Simulation summary

Compound, Space group, Theory, Result, observed
Hf₃AlLaSr₅Ge₂O₁₈, P2₁/m, r²SCAN, electronic contribution to the dielectric constant 4.07; lowest zone-center optical phonon frequency -63 cm-1; frequency of the highest optical mode at the Γ point (LO–TO splitting included) 833 cm-1, -
calcite-type GaBO₃, -, HSE06, electronic contribution to the dielectric constant 3.36; lowest zone-center optical phonon frequency 220 cm-1; frequency of the highest optical mode at the Γ point (LO–TO splitting included) 1444 cm-1, -
ScGaO3, P63cm, r²SCAN, electronic contribution to the dielectric constant 4.17; lowest zone-center optical phonon frequency 115 cm-1; frequency of the highest optical mode at the Γ point (LO–TO splitting included) 734 cm-1, -
Sc2GeO5, Cmcm, r²SCAN, electronic contribution to the dielectric constant 3.89; lowest zone-center optical phonon frequency 96 cm-1; frequency of the highest optical mode at the Γ point (LO–TO splitting included) 845 cm-1, -
Al₂YNdO₆, P2₁/m, r²SCAN, electronic contribution to the dielectric constant 4.03; lowest zone-center optical phonon frequency 104 cm-1; frequency of the highest optical mode at the Γ point (LO–TO splitting included) 767 cm-1, -
SnSrSiO₅, C2/c, HSE06, electronic contribution to the dielectric constant 3.11; lowest zone-center optical phonon frequency 53 cm-1; frequency of the highest optical mode at the Γ point (LO–TO splitting included) 990 cm-1, -
Al₆Co₂BeO₁₂, R3̄m, "HSE06, on the structure from r2SCAN+U", electronic contribution to the dielectric constant 3.18, -
monoclinic TaLaO₄, P2₁/c, r²SCAN, electronic contribution to the dielectric constant 4.72; lowest zone-center optical phonon frequency 30 cm-1; frequency of the highest optical mode at the Γ point (LO–TO splitting included) 866 cm-1; mean infrared-active phonon frequency 85 cm-1, "electronic permittivity = 4.63 (monoclinic P21/c, ceramic, 300 K, infrared reflectivity fit)"
TaMg₂YO₆, Pc, r²SCAN, electronic contribution to the dielectric constant 3.96; lowest zone-center optical phonon frequency 84 cm-1; frequency of the highest optical mode at the Γ point (LO–TO splitting included) 799 cm-1, -
monoclinic WO3, P21/c, r²SCAN, electronic contribution to the dielectric constant 5.32; lowest zone-center optical phonon frequency 36 cm-1; frequency of the highest optical mode at the Γ point (LO–TO splitting included) 1075 cm-1, electronic permittivity = 5 (300 K)